Computed values

Compound & Symmetry & Case & Functional & Remark & Result & experimental value \\
\hline
rutile RuO$_{2}$ & - & (100) slab, 4.5-Å-thick slab & DFT-PBEsol & - & E$_{surf}$ 1.70 J m-2 & - \\
GeTiO3 & R-3 & sheet, 2 layers & hybrid DFT (HSE06) & - & computed direct gap E$_{g}$,dir 2.705 eV & - \\
orthorhombic Zr$_{2}$HfCN$_{2}$ & Immm, #71 & (010) slab, 9.2-Å-thick slab & MACE-MPA-0 (machine-learned potential) & - & E$_{surf}$ 1.69 J m-2 & - \\
monoclinic ordered Sn$_{1.5}$Ge$_{1.5}$N$_{4}$ & Pm, #6 & neutral tin monovacancy (site 1 of 3), supercell of 28 atoms & DFT-PBE & - & total magnetic moment per cell 4.001 μB & - \\
tetragonal Al$_{2}$NiCo & P4/mmm, #123 & (110) slab, 8.0-Å-thick slab & DFT-PBEsol & - & E$_{surf}$ 2.05 J m-2 & - \\
2H-TaS2 & P63/mmc & sheet, 2 layers & PBE+D3(BJ) & - & cleavage energy E$_{cl}$ 0.54 J m-2 & - \\
anduoite (RuAs$_{2}$) & - & (100) slab, 13.6-Å-thick slab & PET-MAD-S 1.6 (machine-learned potential) & - & E$_{surf}$ 2.10 J m-2 & - \\
monoclinic PbSi$_{5}$C$_{6}$ & Cm, #8 & - & DFT-PBEsol & - & unit-cell parameter a 16.60 Å; b-axis lattice constant 3.179 Å; unit-cell edge length c 5.523 Å & - \\
orthorhombic ordered Hf$_{0.25}$Zr$_{0.75}$C & Cmmm, #65 & molybdenum substituting for hafnium, 1-in-4 doping, with -2.4% equibiaxial strain parallel to (110) & DFT-PBE & doubtful: it includes the strain energy of another functional's geometry & energy of substitution 1.78 eV & - \\
D022 Al$_{3}$V & - & - & DFT (r2SCAN) & - & formation energy per atom -0.34 eV per atom & formation enthalpy -111 kJ/mol (at 298 K, by calorimetry) \\
cubic Ga$_{4}$CdMgO$_{8}$ & F$\bar{4}$3m, #216 & neutral oxygen monovacancy (next to 3 Ga and 1 Mg), 28-atom host supercell, chemical potentials taken from the elemental phases & SevenNet-l3i5 (machine-learned potential) & - & formation energy 5.94 eV & - \\
antifluorite K$_{2}$O & - & - & PBE0 & - & computed maximum gap around the Fermi energy 3.866 eV; computed occupied-unoccupied gap 3.866 eV & - \\